| Crystal | Space group | System | Method | Remark | Result | experimental value |
|---|---|---|---|---|---|---|
| tetragonal Cu1 P1 Te3 | No. 136 | - | GGA-PBEsol | - | mean atomic volume 26.4 A^3/atom | - |
| L12 uranium trialuminide | - | +2.25% uniaxial strain along [001] | r2SCAN meta-GGA | not the ground state; doubtful | softest optical mode frequency at q = 0 (negative if unstable) 155.3 cm-1 | - |
| tetragonal Co2 Ge2 U1 | No. 123 | - | r2SCAN meta-GGA | doubtful | mean atomic volume 16.0 A^3/atom | Co2 Ge2 U1 (I4/mmm): volume = 15.81 Å³/atom (diffraction) |
| naphthalene (C10H8) | - | - | rVV10 | - | Voigt–Reuss–Hill shear modulus 5.49 GPa; E_Hill 14.29 GPa; ν (Hill average) 0.303 | - |